| formula | symmetry | functional | remark | result | lab value |
|---|---|---|---|---|---|
| InGaBiI | P63mc, hexagonal | r2SCAN+D3(BJ) | doubtful | density of states within about 0.2 eV of the Fermi level 0.053 states/eV per atom | - |
| wurtzite AlN | - | MEAM (force field) | - | volume 10.4 Å³/atom | volume = 10.43 Å³/atom (diffraction) |